First-principles data

In2AlSb3 (I4/mmm) (+3% uniaxial strain along [110]) was studied in OFR2, where its computed band gap equals 0.00 eV.
triclinic InPS3Se (No. 1) was studied in DD-RSH-CAM, where its computed band gap equals 3.67 eV.
When Al7As4Sb3 (alloy, F-43m) is measured, the band gap is 1.64 eV (film, photocurrent spectrum). rhombohedral Al7As4Sb3 (No. 146) (+2.4% uniaxial strain along [0001]) was studied in HSE06 hybrid DFT, where its computed band gap equals 1.79 eV.
When Li (phase not stated) is measured, the band gap is 0 eV (a metal, no gap). Within HSE06 hybrid DFT, hexagonal close-packed lithium is found to have a computed band gap of 0.00 eV.
Within optB88-vdW, Rh3Pt4 (Immm) (+2.4% uniaxial strain along [001]) is found to have a computed band gap of 0.00 eV.
CoInSn (P4mm) (at 4 GPa) was studied in DFT-LDA, where its computed band gap equals 0.00 eV.
triclinic BiAs7O12 (No. 1) was studied in r²SCAN+D3(BJ), where its computed band gap equals 3.08 eV.
AgGa2S3Br (Cm) (on the lattice of AgGa2S3I) was studied in r2SCAN meta-GGA, where its computed band gap equals 1.68 eV.
ZrPt3Ge2Si2 (Pm) was studied in r2SCAN meta-GGA, where its computed band gap equals 0.00 eV.
Within HSE06+D3, monoclinic W3Se3S2Te (No. 8) (+4.5% shear strain between [100] and [010]) is found to have a computed band gap of 1.37 eV.
In the lab, unstrained GaSe (P63/mmc) shows a band gap of 2.0 eV. Within r²SCAN-L, 2H beta-gallium selenide (-2% uniaxial strain along [11-20]) is found to have a computed band gap of 1.54 eV.
Sn2GeSi5 (Amm2) was studied in sX-LDA, where its computed band gap equals 0.43 eV.